First-principles data

tantalum vanadium gallium germanide (Ta4V4GaGe3) [P2/m] by r2SCAN+SOC -> average volume per atom 15.0 Å^3/atom
Pt5SbSi [P4/mmm] by PET-OMat-S (machine-learned potential) -> average volume per atom 16.5 Å^3/atom
lead titanium oxide (Pb2Ti3O8) [C2/m] by r2SCAN+rVV10 -> average volume per atom 13.6 Å^3/atom
CaIrGaSn [Cmc21] by DFT (PBEsol) -> average volume per atom 20.1 Å^3/atom
BaGeOsO6 [P312] by hybrid DFT (HSE06) -> average volume per atom 14.4 Å^3/atom
Cu3AgBr2Cl6 [Cm] by rev-vdW-DF2 -> average volume per atom 23.1 Å^3/atom
intermetallic V4Pd [Fmmm] by MEAM (force field) -> average volume per atom 14.1 Å^3/atom
intermetallic Mg12Zn2InGa3 [P-6] by hybrid DFT (HSE06) -> average volume per atom 20.3 Å^3/atom
zincblende boron arsenide by GFN1-xTB (tight binding) -> average volume per atom 13.1 Å^3/atom; vs expt.: volume 13.63 Å³/atom (diffraction)
intermetallic BaSr2Mg2In2 [R-3m] by DFT (PBEsol) -> average volume per atom 34.4 Å^3/atom
Rb2AlInAs2O [P1] by SevenNet-l3i5 (machine-learned potential) -> average volume per atom 27.8 Å^3/atom
Ga3Al2N2Sb3 [Cm] by DFT (PBEsol) -> average volume per atom 20.1 Å^3/atom